DFT results

## niobium subcarbide in No. 164, +1.6% biaxial strain parallel to (10-10)
HSE06 hybrid DFT results
average DOS within approximately ±0.2 eV of the Fermi level: 0.212 states/eV per atom
average electron speed at the Fermi level: 3.809 10⁵ m/s
ΔE vs. the undeformed cell: 8.401 meV per atom
⟨σ∥⟩ (tension positive): 6.721 GPa

## zinc-blende indium(III) nitride
r2SCAN+D4 results
atomic volume: 16 Å3/atom
lab value: InN (P63mc): volume = 15.39 Å³/atom (diffraction)

## CFC-12 in No. 43
r2SCAN+D3(BJ) results
remark: without LO-TO splitting
highest-frequency Γ mode without LO–TO splitting: 1126 cm⁻¹

## HfIrCu in No. 63, +0.8% biaxial strain parallel to (010)
PET-OMat-S (machine-learned potential) results
ΔE vs. the undeformed cell: 1.649 meV per atom
⟨σ∥⟩ (tension positive): 1.950 GPa

## Cs5F4Cl in C2/m
r2SCAN meta-GGA results
atomic volume: 30 Å3/atom

## K4CdBi2 in No. 166
DFT-LDA results
atomic volume: 43 Å3/atom

## Zr6ScGa2N3 in No. 12
DFT (PBEsol) results
average DOS within approximately ±0.4 eV of the Fermi level: 0.747 states/eV per atom

## Cu2ZnSnS3Se in No. 1
HSEsol results
atomic volume: 20 Å3/atom

## MgHg4O5 in No. 87
SevenNet-l3i5 (machine-learned potential) results
remark: without LO-TO splitting
highest-frequency Γ mode without LO–TO splitting: 424 cm⁻¹

## LiLaScCd in F-43m
HSE06 hybrid DFT results
E_form: -0.1 eV/atom

## GaAl3BAs5 in No. 160, -1.5% biaxial strain parallel to (0001)
r2SCAN meta-GGA results
atomic volume: 21 Å3/atom

## 1T-TiSe2 in P-3m1, +3% shear strain between [1-100] and [0001]
rVV10 results
average DOS within approximately ±0.2 eV of the Fermi level: 0.338 states/eV per atom
average electron speed at the Fermi level: 3.323 10⁵ m/s
ΔE vs. the undeformed cell: 0.800 meV per atom
shear stress σs: 0.378 GPa

## Ga4BSb5 in No. 160
r2SCAN meta-GGA results
remark: without LO-TO splitting
highest-frequency Γ mode without LO–TO splitting: 550 cm⁻¹

## FeNi2ZnN in No. 123
HSE06 hybrid DFT results
remark: doubtful: the cells may be in different spin or electronic states, so their differences needn't come from the stated change
maximum site-projected spin moment: 2.870 Bohr magnetons

## K2CsOBr in No. 123
GAM results
atomic volume: 34 Å3/atom

## MgCd3S2Se2 in No. 160, +2% biaxial (0001) strain at constant perpendicular cell length
DFT (PBEsol) results
remark: doubtful: the gap is so narrow that the bands may be crossed or inverted
calculated smallest direct gap: 0.312 eV